Within PET-MAD-S 1.6 (machine-learned potential), Sb₂Se₈I (I422) (remark: without LO-TO splitting) is found to have a highest zone-center phonon of 195 cm-1. Within LDA, In₂AlP₂As (I4̄m2) (remark: without LO-TO splitting) is found to have a highest zone-center phonon of 402 cm-1. CoMnV2O7 (C2) was studied in SevenNet-l3i5 (machine-learned potential) (remark: without LO-TO splitting), where its highest zone-center phonon equals 845 cm-1. Within PBEsol, CaZnO2 (C2/m) (remark: without LO-TO splitting) is found to have a highest zone-center phonon of 512 cm-1. Within LDA, In3P2Sb (I-4m2) (remark: without LO-TO splitting) is found to have a highest zone-center phonon of 305 cm-1. Experiment gives In3P2Sb (alloy, F-43m) a highest zone-centre phonon of 295 cm⁻¹ (film, room-temperature Raman scattering). HfSiO₄ (P4̄2₁m) was studied in PBE (remark: without LO-TO splitting), where its highest zone-center phonon equals 849 cm-1. In experiments on HfSiO4 (I41/amd), the highest zone-centre phonon is 1018 cm⁻¹ (Raman spectroscopy). Within PET-OMAD-S (machine-learned potential), Hg₂SSe (P3m1) (remark: without LO-TO splitting) is found to have a highest zone-center phonon of 242 cm-1. Within LDA, Cd₂ZnTe₃ (Imm2) (-3% (010) biaxial strain) (remark: without LO-TO splitting) is found to have a highest zone-center phonon of 193 cm-1. An atomically thin sheet of HgBr₂ was studied in LDA (remark: without LO-TO splitting), where its highest zone-center phonon equals 175 cm-1. Within PET-OMat-S (machine-learned potential), NiAs-type ScTe (+2% (0001) biaxial strain) (remark: without LO-TO splitting) is found to have a highest zone-center phonon of 218 cm-1. Within PBEsol, cubic LaAlO₃ (Pm3̄m) (+2% (111) biaxial strain) (remark: without LO-TO splitting) is found to have a highest zone-center phonon of 640 cm-1. 2H-WS2 (P63/mmc) (+1.5% biaxial strain in the (0001) plane) was studied in optB88-vdW (remark: without LO-TO splitting), where its highest zone-center phonon equals 417 cm-1. In experiments on WS2 (P63/mmc), the highest zone-centre phonon is 438 cm⁻¹ (at 300 K, by infrared reflectance, on a pressed pellet). Within PBEsol, B3 BeSe (under uniaxial strain of +2% in the [110] direction) (remark: without LO-TO splitting) is found to have a highest zone-center phonon of 508 cm-1. Measurements on BeSe (F-43m) find a highest zone-centre phonon of 501 cm⁻¹ (film, Raman scattering). Within Tersoff (force field), hexagonal-diamond Ge (P63/mmc) (-2.4% biaxial strain in the (10-10) plane) (remark: without LO-TO splitting) is found to have a highest zone-center phonon of 351 cm-1. Experiment gives unstrained Ge (4-layer polytype, P63/mmc) a highest zone-centre phonon of 299 cm⁻¹ (powder, Raman). ScInN₂ (P4/mmm) (under uniaxial strain of -1% in the [100] direction) was studied in PBEsol (remark: without LO-TO splitting), where its highest zone-center phonon equals 502 cm-1. Within MACE-MPA-0 (machine-learned potential), In₃Cu₅O₄ (C2/m) (remark: without LO-TO splitting) is found to have a highest zone-center phonon of 652 cm-1.